According to DFT-r2SCAN, the 237Np Mössbauer spectrum of triclinic Ba3Np2O4N3 (P-1) has a site-averaged isomer shift δIS (rel. to NpAl2) of -42 mm/s.

According to DFT-r2SCAN, Co2PdPtSi2 (P4mm) has a universal anisotropy factor AU of 0.33.

According to DFT-r2SCAN, tetragonal AgAu2O4 (I4_1/a) has an EFG Vzz (Ag) of -5.55 ×10²¹ V/m², an EFG Vzz (Au) of 11.1 ×10²¹ V/m², an EFG asymmetry parameter η at the Au site of 0.46, an abs(CQ) for Au of 147 MHz and a highest pure quadrupole resonance frequency of gold of 76.1 MHz.

At the r2SCAN with HSE06 band edges level, a substitutional iron impurity at the calcium site (Fe(Ca)) in monoclinic Ca5Si2N6 (C2/m) (site 4i at 0.09 0 0.71) shows a classical electron capture barrier for charge state +1 of 0.23 eV.

According to DFT-r2SCAN, the 189Os Mössbauer spectrum of trigonal CsOs(PO4)2 (P-3) has an osmium nuclear quadrupole coupling e²Qq of -2.10 mm/s, an EFG Vzz (Os) of -2.95 ×10²¹ V/m² and an EFG asymmetry parameter η at the Os site of 0.45.

According to r2SCAN+rVV10, the 193Ir Mössbauer spectrum of triclinic KIrH2Cl8 (P-1) has a nuclear quadrupole splitting of Ir of 4.16 mm/s, an EFG Vzz (Ir) of 24.6 ×10²¹ V/m² and an EFG asymmetry parameter η at the Ir site of 0.77.

At the DFT-r2SCAN level, La2Ag3AuGa4 (P-4m2) shows an abs(CQ) for Au of 68.6 MHz and a highest pure quadrupole resonance frequency of gold of 34.3 MHz.

According to DFT-r2SCAN, trigonal BaAu2Ga2Sn (P-3m1) has an EFG Vzz (Au) of 12.6 ×10²¹ V/m² and an EFG asymmetry parameter η at the Au site of 0.00.

Measurements on Cr2TeO6 (P42/mnm) find a Néel temperature of 93 K (roughly). According to DFT-r2SCAN, Cr2TeO6 (P42/mnm) has a Néel temperature TN of 77 K, a magnetic ordering temperature in the mean-field approximation of 123 K, a Curie–Weiss temperature of -153 K, a width of the magnon spectrum of 23 meV, a highest magnon speed of 8.6 km/s and a slowest spin-wave velocity vsw of 5.5 km/s.

At the DFT-r2SCAN level, monoclinic CsAuTl (P2_1/c) shows an abs(CQ) for Au of 228 MHz and a highest pure quadrupole resonance frequency of gold of 127 MHz.

At the DFT-r2SCAN level, CuB2S4O16 (P-1) (at 300 K) shows a Γ_4ph as a percentage of Γ_total for heat-carrying phonons of 9 and a tunnelling contribution as a percentage of thermal conductivity of 14.

According to HSE06 + SOC, Sb8Te9 (R-3m) has an intrinsic electrical conductivity divided by the relaxation time at 300 K of 2.3 ×10¹⁸ per Ω m s, an intrinsic electrical conductivity divided by the relaxation time at 600 K of 3.8 ×10¹⁸ per Ω m s and an intrinsic electrical conductivity divided by the relaxation time at 900 K of 5.7 ×10¹⁸ per Ω m s.